DFT results

formula & space group & system & functional & remark & average volume per atom [A^3/atom] & experiment \\
\hline
IrLaSb$_2$ & P4/nmm & - & BLYP & doubtful: it relaxed to a cell whose proportions differ from the given one's by over 8% & 27.4 & - \\
TlLiCs$_2$Cl$_6$ & Fm$\bar{3}$m & - & hybrid DFT (HSE06) & - & 28.9 & - \\
Sn$_2$Ge$_3$ & R3m & - & r2SCAN+SOC & - & 27.6 & - \\
Ga2SbN2As & P3m1 & - & DFT (PBEsol) & - & 17.1 & - \\
PdAl2 & Fm-3m & - & DFT (PBEsol) & - & 17.0 & - \\
CaCuSi3 & I4mm & - & WC & - & 16.8 & - \\
Zr$_4$N$_3$ & I4/mmm & - & DFT (PBEsol) & - & 13.5 & - \\
CV2 & P-3m1 & - & PET-MAD-S 1.6 (machine-learned potential) & - & 10.7 & CV2 (Pbcn): volume = 10.99 Å³/atom (diffraction) \\
Lu$_2$S$_2$BrI & Pmm2 & - & rVV10 & - & 30.2 & - \\
CaNi2GaSi & I4mm & - & DFT (r2SCAN) & - & 15.9 & - \\
Au$_4$PdY & R3m & - & DFT (PBEsol) & - & 18.4 & - \\
Mn$_7$Pd & Fm$\bar{3}$m & - & DFT-LDA & doubtful & 10.6 & - \\
Li$_2$Si & R$\bar{3}$m & - & hybrid DFT (HSE06) & - & 16.6 & - \\
Ni3Rh & Pm-3m & - & optPBE-vdW & - & 11.9 & - \\
ScSeCl & Pmmn & - & r2SCAN+D3(BJ) & - & 24.6 & - \\
Zn$_4$AuHf & P6/mmm & - & SevenNet-0 (machine-learned potential) & - & 16.3 & - \\
ZnAu$_2$MgBa & I$\bar{4}$m2 & - & DFT-LDA & - & 22.0 & - \\
GaAsS4 & I-4 & - & DFT-LDA & doubtful: it relaxed to a cell whose proportions differ from the given one's by over 8% & 21.7 & - \\
Pb$_3$Sn$_2$Se$_2$Te$_3$ & R3m & - & PBEsol0 & - & 30.3 & - \\
ZnCdMgSe$_3$ & Cm & - & PET-OMat-S (machine-learned potential) & - & 26.8 & - \\
SnNI & P4/nmm & - & rVV10 & - & 23.8 & - \\
Zn3V2O8 & Cmce & - & r2SCAN+rVV10 & - & 10.9 & - \\
cobalt monosilicide & Pnma & -1.2% (001) biaxial strain & DFT (r2SCAN) & - & 11.2 & - \\
Sr3As2O8 & R-3m & - & PET-MAD-S 1.6 (machine-learned potential) & - & 13.9 & - \\